HfPt4In (P21/m), neutral Ar interstitial, 24-atom cell | HSE06 hybrid DFT | DOS within ~0.4 eV of EF 0.224 states/eV per atom
TaZrSe2Te2 (P-3m1), neutral antisite Ta on the Te sublattice (Ta_Te), supercell of 24 atoms | rev-vdW-DF2 | DOS within ~0.4 eV of EF 0.475 states/eV per atom
MgYPd4Sn2 (C2/m) | DFT (PBEsol) | theoretical bandgap energy 0.0 eV
Fr3OI (P63/mmc) | DFT (PBEsol) | single-crystal elastic constant C33 29.17 GPa | single-crystal elastic constant C44 3.09 GPa | νH 0.281 | longitudinal wave speed cL in a polycrystal 1.688 km s⁻¹ | transverse wave speed cT in a polycrystalline solid 0.931 km s⁻¹ | Debye characteristic temperature from elastic data 89.49 K
Ga3InTe2Se2 (P3m1), neutral antisite In on the Se sublattice (In_Se) (site 3 of 4), supercell of 48 atoms | DFT-LDA (remark: doubtful: the moment doesn't fit the electron count, so bands are partly filled on this k-mesh) | net magnetic moment of the simulation cell (spin only) 0.722 Bohr magnetons | maximum spin magnetic moment on a single atom 0.194 Bohr magnetons
Sc2Te3(0 1 0) slab (Immm), 8.7 Å thick layer | HISS | electron affinity χ 4.0 eV
α-V2O5, Li substitutional on vanadium (Li_V), substituted fraction x = 1/8 | r2SCAN+D3(BJ)-ATM | energy of substitution 6.5 eV
Nb2HfP(0 1 0) slab (Cmcm), 14.7 Å thick layer | HSE06 hybrid DFT | vacuum work function 3.7 eV
ordered GeSe0.75S0.25 (Cm) | vdW-DF | theoretical bandgap energy 0.4 eV [experimental value: GeSe0.75S0.25 (alloy, Pnma): band gap = 1.27 eV (nanostructure, diffuse reflectance)]
SnZn4Au3Ca2 (P-4m2) | BEEF-vdW | DOS within ~0.4 eV of EF 0.406 states/eV per atom
Ir2Mo(1 0 1) slab (I41/amd), 7.6 Å thick layer | rev-vdW-DF2 (remark: doubtful: it includes the strain energy of another functional's geometry) | γ_surf 3.7 J/m2
SnPdU (P63/mmc), neutral vacant U site (Va_U), relative to the pure elements, supercell of 36 atoms | MACE-MPA-0 (machine-learned potential) | formation energy 1.4 eV